Within HSE, RuCo6Ag3 [P3m1] (+2.4% uniaxial strain parallel to [1-100]) (remark: doubtful) is found to have a mean atomic volume of 14.5 Å³/atom.
Within r²SCAN, Ba2InSbP [P21/m] is found to have a mean atomic volume of 36.4 Å³/atom.
Within PET-MAD-S 1.6+D3(BJ) (machine-learned potential), NaCdInCl6 [P312] is found to have a mean atomic volume of 25.0 Å³/atom.
CsGaSe2 [C2/c] was studied in SevenNet-l3i5+D3(BJ) (machine-learned potential), where its mean atomic volume equals 34.2 Å³/atom.
CsLaCdTe3 [Cmcm] was studied in GGA-PBEsol, where its mean atomic volume equals 38.6 Å³/atom. In experiments on it, the volume is 39.28 Å³/atom (293 K, diffraction).
Ta2Te3 [C2/m] was studied in rev-vdW-DF2, where its mean atomic volume equals 26.3 Å³/atom. When it is measured, the volume is 25.83 Å³/atom (diffraction).
Cs2NaVClF5 [I4mm] (spins alternating (001) planes) was studied in GGA-PBEsol, where its mean atomic volume equals 18.8 Å³/atom.
Ga3Al2P4Sb [Cm] was studied in GFN1-xTB (tight binding), where its mean atomic volume equals 22.8 Å³/atom.
NbTaGe [I4/mmm] was studied in r2SCAN-L, where its mean atomic volume equals 17.5 Å³/atom.
CrZnO2 [R-3m] was studied in r²SCAN, where its mean atomic volume equals 11.4 Å³/atom.
Within PET-MAD-S 1.6 (machine-learned potential), Cs2SnCl6 [I4/mmm] (initial structure: P4/mnc) is found to have a mean atomic volume of 31.9 Å³/atom. When Cs2SnCl6 (Fm-3m) is measured, the volume is 30.77 Å³/atom (diffraction).
AsH3 [Ama2] was studied in HSE06+D3(BJ), where its mean atomic volume equals 14.8 Å³/atom.
Within r2SCAN+D3(BJ), CH2ClI [Pna21] (+0.5% biaxial strain in the (001) plane) is found to have a mean atomic volume of 19.9 Å³/atom. As measured, unstrained CH2ClI (Pna21) has a volume of 20.71 Å³/atom (180 K, diffraction).
Within r²SCAN, CaLa3Pt2Si2 [Pm] is found to have a mean atomic volume of 25.5 Å³/atom.
PbCd4Se5 [Imm2] (-1.5% uniaxial strain parallel to [001]) was studied in PET-MAD-S 1.6+D3(BJ) (machine-learned potential), where its mean atomic volume equals 30.2 Å³/atom.
Ru3In2B2 [Cmmm] was studied in r²SCAN, where its mean atomic volume equals 13.1 Å³/atom.
Within MACE-MPA-0 (machine-learned potential), Ga3Al4As4Sb3 [R3m] is found to have a mean atomic volume of 25.9 Å³/atom.
Within r²SCAN, Hf2W2N3 [Imm2] is found to have a mean atomic volume of 11.9 Å³/atom.
Within GGA-PBEsol, SrMgO4 [C2] is found to have a mean atomic volume of 12.1 Å³/atom.
AuCuIn2Bi4 [P3m1] (+1% biaxial strain in the (0001) plane) was studied in GGA-PBEsol, where its mean atomic volume equals 27.0 Å³/atom.
Within r2SCAN+D3(BJ), Ge3SSe3Te2 [P3m1] is found to have a mean atomic volume of 23.9 Å³/atom.
UCu2Sn2 [P4/nmm] was studied in GGA-PBEsol, where its mean atomic volume equals 19.6 Å³/atom.
monoclinic CaC2-III was studied in r²SCAN, where its mean atomic volume equals 16.2 Å³/atom. In the lab, CaC2 (P-1) shows a volume of 16.32 Å³/atom (diffraction).
Within HSE, MgTaAu6 [P4/mmm] (-2.4% biaxial strain in the (100) plane) is found to have a mean atomic volume of 17.5 Å³/atom.